When Na2LiS3 (space group Amm2, no. 38) is calculated with PBEsol, the longest distance from S to its first shell of neighbours is 2.153 Å.

When Ga2Al2P3As (space group Pm) (+1.2% uniaxial strain along [100]) is calculated with PBEsol, the volume is 21.0 Å³/atom.

We ran PBE on YScNb2O8 (space group P1, no. 1) (-1.5% uniaxial strain along [010], other dimensions held) and found that its mean distance to the nearest neighbour is 2.011 Å, its shortest distance from Y to its first shell of neighbours is 2.183 Å and its longest distance from Y to its first shell of neighbours is 2.373 Å.

Measurements on SrHfO3 (monoclinic) find a formation enthalpy of -1827 kJ/mol, or -3.787 eV/atom. We ran LDA on cubic perovskite SrHfO3 (remark: doubtful: it includes the strain energy of another functional's geometry) and found that its formation energy is -3.67 eV/atom.

When In4PAsSb2 (space group P3m1) (-1.5% biaxial strain in the (0001) plane) is calculated with PBEsol, the volume is 29.7 Å³/atom.

When SiSn (space group F-43m) is calculated with PBE, the calculated smallest direct gap is 0.392 eV.

We ran PBE on WRe (space group P3m1, no. 156) (at 16 GPa) and found that its volume is 15.0 Å³/atom.

When ZrTi4N5 (space group C2/m, no. 12) (-3% uniaxial strain along [010], other dimensions held) is calculated with r2SCAN, the density of states within about 0.2 eV of the Fermi level is 0.376 states/eV per atom.

When HfSiGe2 (space group P-4m2) is calculated with r2SCAN, the formation energy is 0.35 eV/atom.

We ran PBEsol on Ti2NbCN2 (space group Amm2, no. 38) (+0.5% biaxial strain in the (100) plane) and found that its volume is 10.0 Å³/atom.

When PbHfTa2Se8 (space group Cm, no. 8) is calculated with HSE06, the calculated smallest direct gap is 1.146 eV.

When Ga3AsSb2 (space group P3m1, no. 156) (+3.6% uniaxial strain along [1-100]) is calculated with PBE, the density of states within about 0.2 eV of the Fermi level is 0.032 states/eV per atom.

We ran PBE+D3(BJ) on Te-I and found that its lowest optical phonon at the zone centre (negative if imaginary) is 81.62 cm⁻¹.

We ran HSE06 on Cs2Ga2SO3 (space group R-3m, no. 166) and found that its calculated band gap is 3.30 eV.

Experiment gives ZrOS (P213) at ambient pressure a volume of 15.40 Å³/atom (diffraction). We ran PBEsol on ZrOS (space group P-4m2, no. 115) (at 10 GPa) and found that its volume is 15.3 Å³/atom.

When Y2MgSe4 spinel is calculated with HSE06, the calculated smallest direct gap is 2.214 eV.